{"compound": "tetragonal lanthanum oxytelluride", "space_group": "No. 139", "system": "at the r2SCAN geometry", "method": "LC-ωPBE", "calculated minimum direct band gap [eV]": 7.63}
{"compound": "CaPtO3", "space_group": "Cmcm", "method": "HSE06, corrected for spin-orbit coupling", "calculated minimum direct band gap [eV]": 3.30}
{"compound": "hexagonal yttrium indate", "space_group": "No. 185", "method": "r²SCANh", "calculated minimum direct band gap [eV]": 3.72}
{"compound": "Mg2Si", "space_group": "Fm-3m", "system": "on the r2SCAN structure", "method": "G₀W₀@HSE06", "calculated minimum direct band gap [eV]": 2.69, "experiment": "smallest direct gap = 2.17 eV (roughly, at 77 K, by reflectivity)"}
{"compound": "orthorhombic CuSe3Br", "space_group": "No. 53", "method": "r²SCAN0", "calculated minimum direct band gap [eV]": 3.19}
{"compound": "monoclinic Rb3Nb2AsSe11", "space_group": "No. 9", "system": "geometry: r2SCAN-rVV10", "method": "an optimally tuned hybrid with spin-orbit coupling", "calculated minimum direct band gap [eV]": 2.31}
{"compound": "α-germanium(II) sulfide", "system": "geometry: r2SCAN-rVV10", "method": "G₀W₀@r²SCAN, plus r²SCAN's shift by spin-orbit coupling", "calculated minimum direct band gap [eV]": 1.83, "experiment": "smallest direct gap = 1.7 eV (single crystal, 20 K, photoreflectance)"}
{"compound": "orthorhombic CsCdAuS2", "space_group": "No. 67", "method": "PBE0", "calculated minimum direct band gap [eV]": 4.18}
{"compound": "monoclinic Li2WO3(TeO3)", "space_group": "No. 14", "system": "at the r2SCAN geometry", "method": "QSGW", "calculated minimum direct band gap [eV]": 6.71}
{"compound": "Tm2ZnS4", "space_group": "Pnma", "method": "PBE0", "remark": "4f levels left out", "calculated minimum direct band gap [eV]": 4.08, "experiment": "band gap = 3.6 eV (olivine type)"}
{"compound": "CsYHgSe3", "space_group": "Cmcm", "method": "DFT-PBEsol", "calculated minimum direct band gap [eV]": 1.38, "experiment": "band gap = 2.54 eV (single crystal, (001) face, single-crystal optical absorption)"}
{"compound": "Sr2Si5N8", "space_group": "Pmn21", "system": "on the r2SCAN structure", "method": "G₀W₀@r²SCAN", "calculated minimum direct band gap [eV]": 5.10, "experiment": "band gap = 4.68 eV (orthorhombic, powder, diffuse reflection spectroscopy)"}
{"compound": "monoclinic Na2CdGe2S6", "space_group": "No. 9", "system": "at the r2SCAN geometry", "method": "G₀W₀@r²SCAN, plus r²SCAN's shift by spin-orbit coupling", "calculated minimum direct band gap [eV]": 4.07}
{"compound": "matlockite-type lead bromide fluoride", "method": "HSE06, corrected for spin-orbit coupling", "calculated minimum direct band gap [eV]": 3.27}
{"compound": "KBiSe2", "space_group": "R-3m", "method": "HSE06+D3", "calculated minimum direct band gap [eV]": 2.13, "experiment": "KBiSe2 (alloy, Fm-3m): band gap = 0.84 eV (diffuse reflectance)"}
{"compound": "hexagonal RbSc(SeO3)2", "space_group": "No. 186", "system": "at the r2SCAN geometry", "method": "DD-RSH-CAM with spin-orbit coupling", "calculated minimum direct band gap [eV]": 8.17, "experiment": "optical gap = 4.9 eV (298 K, UV-vis diffuse reflectance)"}
{"compound": "monoclinic Na2CdGe2Se6", "space_group": "No. 9", "system": "geometry: r2SCAN-rVV10", "method": "G₀W₀@r²SCAN", "calculated minimum direct band gap [eV]": 3.00}
{"compound": "tetragonal vanadyl molybdate", "space_group": "No. 85", "system": "at the r2SCAN+U+rVV10 geometry", "method": "HLE17", "calculated minimum direct band gap [eV]": 1.67, "experiment": "optical gap = 0.9 eV (direct allowed plot, lower of two edges, photoacoustic spectroscopy)"}
{"compound": "orthorhombic tetrapotassium hexaniobate", "space_group": "No. 33", "system": "at the r2SCAN geometry", "method": "PBE0", "calculated minimum direct band gap [eV]": 5.08, "experiment": "band gap = 3.5 eV (layered)"}
{"compound": "monoclinic Zn2MoO4(TeO3)", "space_group": "No. 4", "system": "at the r2SCAN geometry", "method": "hybrid DFT (HSE06)", "calculated minimum direct band gap [eV]": 4.80}
{"compound": "cubic sodium wolframate", "space_group": "No. 227", "method": "hybrid DFT (HSE06)", "calculated minimum direct band gap [eV]": 6.68}
{"compound": "monoclinic Na6Si3OS8", "space_group": "No. 14", "system": "at the r2SCAN geometry", "method": "DD-RSH-CAM", "calculated minimum direct band gap [eV]": 5.98}
{"compound": "olivine-type Mg2GeSe4", "system": "at the r2SCAN geometry", "method": "CAM-B3LYP", "calculated minimum direct band gap [eV]": 5.25, "experiment": "band gap = 2.02 eV (orthorhombic, single crystal)"}
{"compound": "orthorhombic potassium triniobate", "space_group": "No. 63", "system": "at the r2SCAN geometry", "method": "QSGW", "calculated minimum direct band gap [eV]": 5.99}